## SrPS4 (001) (P-1, No. 2), 14.9 Å thick film
HSE12 results
calculated band-gap energy: 4.01 eV

## SrMnSn (P4/nmm, No. 129), neutral interstitial Sn (Sn_i), cell size N_atoms = 24
r²SCAN results
net spin magnetisation per cell: 0.047 μB
maximum atom-resolved spin moment: 4.275 μB

## Mg4Pt2GaSi (P-6m2, No. 187)
MACE-MPA-0 (machine-learned potential) results
bulk modulus K: 95 GPa

## nickel monosilicide (Pmmn, No. 59)
TM results
atomic volume: 11.2 Å³ per atom
measured: NiSi (Pnma): volume 12.09 Å³/atom (diffraction)

## PdNi4 (I4/mmm, No. 139)
MEAM (force field) results
atomic volume: 11.8 Å³ per atom

## zirconium diboride (P-3m1, No. 164), Mo at the Zr position (MoZr), 1 out of 18
LDA results
electronic density of states near the Fermi level (within about 0.4 eV): 0.158 states/eV per atom

## Ag4Al (110) (I4/m, No. 87), 4.5 Å thick film
WC results
remark: doubtful: it includes the strain energy of another functional's geometry
γ_surf: 1.23 J m⁻²

## TiCoSi (P4/nmm, No. 129), neutral Si on the Co site (SiCo), cell size N_atoms = 24
r²SCAN results
mean radial shift ⟨Δr⟩ of the defect's first neighbours (negative if inward): 0.036 Å
maximum displacement of a host atom from its unrelaxed position: 0.132 Å